Computed values

We ran r²SCAN on Nb2CP (P63/mmc) and found that its ΔEf is -0.92 eV atom⁻¹. We ran PBE0@PBE on chalcopyrite BeN₂Si (I4̄2d) ([001] axis strained uniaxially by +2.4%) and found that its calculated lowest direct band-gap energy E_dir is 5.639 eV. We ran GGA-PBE on La₂NiO₆Si (P1̄) and found that its largest local spin magnetic moment μ_spin is 1.567 μB. We ran GGA-PBEsol on O₅TiW (Pmn2₁) and found that its volume is 13.1 Å^3/atom. When AgBiO₂ (P4mm) is calculated with r2SCAN+D3(BJ), the calculated energy gap is 0.31 eV. When a 2D slab of BN (biaxial in-plane strain ε = +2%) is calculated with rev-vdW-DF2 (remark: without LO-TO splitting), the top zone-centre optical mode is 1236 cm^-1. When anatase-type O₂Sn is calculated with GGA-PBEsol (remark: without LO-TO splitting), the top zone-centre optical mode is 724 cm^-1. Experiment gives O2Sn (rutile, P42/mnm) a highest zone-centre phonon of 779.5 cm⁻¹ (powder, 80 K, Raman spectroscopy). We ran PET-OMat-S (machine-learned potential) on ordered Hf₀.₅Ti₀.₅O₂ (I4₁/amd) and found that its volume is 12.3 Å^3/atom. When Sc2GeSiO7 (Cm) is calculated with GGA-PBEsol, the volume is 12.0 Å^3/atom. We ran HSE on O₆RuSnSr₂ (P4/mmm) and found that its largest local spin magnetic moment μ_spin is 1.477 μB. When ordered Mo₀.₅W₀.₅S₂ (P6̄m2) is calculated with GW (G₀W₀@PBE), the calculated energy gap is 1.43 eV. In the lab, Mo0.5W0.5S2 (alloy, P63/mmc) shows a band gap of 1.4 eV (photoluminescence at ambient conditions). When GeSiCSn (P3m1) (at 16 GPa) is calculated with SevenNet-0 (machine-learned potential) (remark: doubtful: it relaxed to a cell whose proportions differ from the given one's by over 8%), the volume is 15.8 Å^3/atom. We ran GGA-PBEsol on O₄ScTa (Pnc2) and found that its lattice parameter a is 5.125 Å, its unit-cell edge length b is 4.772 Å, its c-axis lattice parameter is 5.665 Å, its mass per unit volume is 6.950 g/cm³ and its nearest-neighbor distance averaged over all atoms is 1.949 Å. We ran GGA-PBEsol on Bi₂NiO₆Sn (R3) and found that its largest local spin magnetic moment μ_spin is 1.538 μB. We ran r²SCAN on L12 Ni₃Pt (Pm3̄m) and found that its total magnetic moment per atom is 0.70 μB/atom. Measurements on it find a saturation moment per atom of 0.38 μB (Cu3Au type (L1_2), ordered, annealed, ordered; extrapolated to 0 K). We ran GGA-PBEsol on NbO₆Pb₂Ti (P4/mmm) and found that its lattice parameter a is 3.985 Å, its c-axis lattice parameter is 7.961 Å, its mass per unit volume is 8.553 g/cm³, its nearest-neighbor distance averaged over all atoms is 2.130 Å, its shortest Pb–neighbor distance in the first coordination shell is 2.715 Å and its d_max from Pb to its first coordination shell is 2.922 Å.